DFT results

crystal, space group, case, functional, remark, result, expt.
Al3AsP2, "C222, no. 21", -, DFT (PBE), -, theoretical widest band gap in the vicinity of the Fermi level 1.375 eV; theoretical gap between the highest occupied and lowest unoccupied levels 1.375 eV, -
MgZnO2, P3m1, "(11-20) surface, 8.2 Å film", DFT (r2SCAN), -, theoretical energy gap 2.63 eV, "Mg0.5Zn0.5O (alloy): band gap 4.5 eV (film, metastable solid solution)"
gamma-InSe, -, "ultrathin sheet, number of layers: 3", PBE+D3(BJ), -, cleavage energy Ecl 0.31 J m-2, -
ordered Zr0.5Ti0.5N, "P4/mmm, no. 123", "neutral vacant Ti site (VTi), 32-atom simulation cell", DFT-LDA, -, DOS within ~0.4 eV of EF 0.389 states/eV per atom, -
GaS, -, "neutral vacant Ga site (VGa) in a sheet, 36-site supercell, μ_Ga at the Ga-rich limit", vdW-DF2, doubtful: it includes the strain energy of another functional's geometry, defect formation enthalpy ΔHf 2.95 eV, -
wurtzite AlAs, -, "(10-10)-oriented surface, 10.5 Å thick layer", HSE06@PBE, -, electron affinity χ 3.49 eV, AlAs (F-43m): electron affinity 3.5 eV (300 K)
NbTa5, "P2/m, no. 10", "(100)-oriented surface, 5.7 Å thick layer", DFT (PBE), doubtful: it includes the strain energy of another functional's geometry, surface energy per unit area 2.87 J m-2, -
CoHfNiSi2, "I-4m2, no. 119", "As dopant on a Si site (AsSi), 1/10 substitution", DFT (PBEsol), -, DOS within ~0.4 eV of EF 0.620 states/eV per atom; spin polarisation near the Fermi level -2.10 %; total spin moment per cell 3.229 μ_B; highest spin moment of any atom 0.442 μ_B, -
hexagonal Si2W, "P6222, no. 180", "(11-20)-oriented surface, 5.3 Å thick layer", optB88-vdW, -, WF 4.86 eV, Si2W (I4/mmm): work function 4.62 eV
HfO6SiZr, "P2, no. 3", -, DFT (PBEsol), -, atomic volume 20.7 Å3/atom, -
ordered Sn0.5Ge0.25Si0.25, "C2/m, no. 12", -, MACE-MPA-0 (machine-learned potential), -, enthalpy of formation 0.08 eV atom⁻¹, -
Th, "Fm-3m, no. 225", "(110)-oriented surface, 10.5 Å thick layer", DFT (PBEsol), -, surface energy per unit area 1.46 J m-2, -
In2Ni3Sb2, "C2/m, no. 12", "(001)-oriented surface, 5.0 Å thick layer", DFT-LDA, -, WF 4.44 eV, -
Nb2SiC, P4/mmm, -, PET-OMAD-S (machine-learned potential), -, enthalpy of formation -0.08 eV atom⁻¹, -
Pt2SSe7Sn2, -, ultrathin sheet, PET-MAD-S 1.6 (machine-learned potential), -, mixing energy relative to isostructural SnPtS4 and SnPtSe4 sheets 5.120 meV atom⁻¹, -
body-centered cubic Mo, -, "(110)-oriented surface, 8.9 Å thick layer", DFT (PBEsol), -, WF 4.73 eV, "work function 4.83 eV (single crystal, (110) face, field emission Fowler-Nordheim slope)"
ordered Ga0.125Al0.875N, "Pmm2, no. 25", -, DFT (PBEsol), -, theoretical widest band gap in the vicinity of the Fermi level 3.099 eV; theoretical gap between the highest occupied and lowest unoccupied levels 3.099 eV, -
PTa, "P-6m2, no. 187", "(11-20)-oriented surface, 6.6 Å thick layer", DFT (r2SCAN), -, theoretical energy gap 0.00 eV, "bulk PTa (I41md): band gap 0 eV (metallic, no gap)"
tetragonal HfO2, -, "(100)-oriented surface, 3.6 Å thick layer", rVV10, doubtful: it includes the strain energy of another functional's geometry, surface energy per unit area 1.24 J m-2, -
Mo2S7Ta2Te, "Cm, no. 8", -, DFT-LDA, doubtful: it includes the strain energy of another functional's geometry, enthalpy of formation -1.05 eV atom⁻¹, -
HfSe8Ti2Zr, "Pmm2, no. 25", "In dopant on a Ti site (InTi) (site 1 of 2), 1/4 substitution", DFT (r2SCAN), doubtful: it includes the strain energy of another functional's geometry, substitution energy 2.58 eV, -
MoSi6W2, "C2/m, no. 12", "As dopant on a Si site (AsSi) (next to 2 Mo, 5 Si and 3 W), 1/30 substitution", DFT (r2SCAN), -, substitution energy 1.19 eV, -
ilmenite-type LiNbO3, -, "(0001)-oriented surface, 9.5 Å thick layer", PBE+D2, -, theoretical energy gap 4.09 eV, bulk LiNbO3 (R3c): band gap 4.0 eV (approximate value)
ordered Hg0.5Zn0.5Te, "P3m1, no. 156", "As dopant on a Te site (AsTe) (next to 1 Hg and 3 Zn), 1/18 substitution", DFT (PBEsol), -, substitution energy 0.86 eV, -